We ran HSE06@PBE on the (11-20) surface of GaBP2 [P3m1] (8.8 Å film) and found that its VBM depth below vacuum is 5.34 eV.
When a neutral native Te interstitial (Te$_{\mathrm{i}}$) in Hg1 Se1 Te1 Zn1 [R3m, #160] (28-atom cell, from the pure elements) is calculated with PET-OMat-S (machine-learned potential), the E$_{form}$ is 1.80 eV.
When In3P2As [Cm] is calculated with GGA-PBEsol, the length of lattice vector a is 15.55 Å, the unit cell dimension b is 4.192 Å, the lattice parameter c is 9.997 Å, the mass per unit volume is 5.095 g/cm³, the mean NN distance is 2.555 Å and the lattice angle β of the conventional cell is 105.7 deg.
We ran HSE06@PBE on Te1 Zn1 [F-43m, #216] and found that its calculated band gap is 1.90 eV. As measured, it has a band gap of 2.26 eV.
When the (010) face of Li1 Sb1 Se2 [Cm, #8] (8.4 Å film) is calculated with HSE06@PBE, the calculated band gap is 0.39 eV.
When the (11-20) face of C1 Ge1 Si2 [P3m1, #156] (7.0 Å film) is calculated with GGA-PBEsol (remark: doubtful), the electron work function is 4.90 eV.
When a neutral Lu vacancy (VLu) in Cd1 Lu2 S4 [Fd-3m, #227] (28-atom cell) is calculated with GGA-PBE (remark: doubtful: the moment doesn't fit the electron count, so bands are partly filled on this k-mesh), the total spin magnetic moment of the cell is 2.202 Bohr magnetons and the max. atomic spin moment m$_s$ is 0.233 Bohr magnetons.
We ran DFT-LDA on 2H-WSSe [P6$_3$mc, #186] and found that its calculated band gap is 0.74 eV. In the lab, WSSe (P3m1) shows an optical gap of 1.84 eV (film, 1 layer, photoluminescence band centre).
When the (010) surface of NbW [Cmmm] (6.8 Å film) is calculated with SevenNet-0 (machine-learned potential), the surface energy σ is 3.12 J m-2.
When a Ti-on-Sc substitution (TiSc) (site 1 of 2) in Al1 In1 N4 Sc2 [P2/m, #10] (under -0.5% of biaxial strain in the (001) plane (on the ordered crystal's own axes), 1 in 8) is calculated with r²SCAN (remark: doubtful: it includes the strain energy of another functional's geometry), the energy of substitution is 0.97 eV.
When Ni2 Pt1 [P2$_1$/m, #11] is calculated with GGA-PBE, the shortest interatomic distance d$_{min}$ is 2.512 Å.
When a (110)-oriented film of Co2 Mn1 Si1 (about 8 Å thick, with Rh for the outermost Co) is calculated with GGA-PBEsol, the mean NN distance is 2.394 Å, the thickness excluding van der Waals radii is 6.820 Å and the d$_{NN}$ between a substituted site and the rest of the film is 2.398 Å.
When a neutral native P interstitial (P$_{\mathrm{i}}$) in Hg1 Na4 P2 [R-3m, #166] (28-atom cell) is calculated with DFT-LDA, the total spin magnetic moment of the cell is 1 Bohr magnetons and the max. atomic spin moment m$_s$ is 0.396 Bohr magnetons.
When a freestanding sheet of In2 S3 [R-3m, #166] (3 layers) is calculated with r2SCAN+D3(BJ), the calculated minimum direct band gap is 1.490 eV. Measurements on bulk In2 S3 (β, tetragonal, spinel type, I41/amd) find a smallest direct gap of 2.03 eV.
We ran r²SCAN on cubic Li$_2$S and found that its static ε$_r$ is 7.2.
We ran GGA-PBEsol on B substituting for N (next to 6 Zr) in Hf2Zr2CN3 [R3m] (1 in 12) and found that its energy of substitution is 2.68 eV.
When the (010) surface of diaspore (HAlO2) [Pnma] (7.1 Å film) is calculated with HSE06@PBE, the calculated minimum direct band gap is 5.697 eV.
We ran GGA-PBE on the (010) face of C3 Nb1 Ta2 [Immm, #71] (4.5 Å film) and found that its mean NN distance is 2.153 Å, its film thickness (nucleus to nucleus) is 2.298 Å and its shortest interatomic distance d$_{min}$ is 2.136 Å.
We ran GGA-PBEsol on As2 Cu2 Mg3 Te1 [P4/mmm, #123] and found that its length of lattice vector a is 3.988 Å and its lattice parameter c is 9.415 Å.
We ran GGA-PBE on a neutral S vacancy (VS) (next to 3 Al and 1 Cu) in spinel CuAl$_5$S$_8$ (28-atom cell, from the pure elements) and found that its E$_{form}$ is 3.73 eV.
When the (001) face of tetragonal LaNbO$_4$ (8.6 Å film) is calculated with GGA-PBEsol, the mean NN distance is 1.950 Å, the film thickness (nucleus to nucleus) is 7.467 Å and the shortest interatomic distance d$_{min}$ is 1.823 Å.
We ran GGA-PBEsol on the (11-20) face of wurtzite BP [P6$_3$mc, #186] (4.8 Å film) and found that its VBM depth below vacuum is 5.76 eV.
We ran DFT-LDA on a neutral Si vacancy (VSi) (site 1 of 2) in Hf1 O8 Si2 Zr1 [I-4m2, #119] (36-atom cell) and found that its calculated maximum gap around the Fermi energy is 3.806 eV and its calculated energy separation between the highest filled and lowest empty states is 0.000 eV.
We ran GGA-PBEsol on As1 In2 P1 [R-3m, #166] and found that its electronic density of states near the Fermi level (within about 0.2 eV) is 0.528 states/eV per atom and its mean Fermi velocity ⟨v$_F$⟩ is 7.100 10⁵ m/s.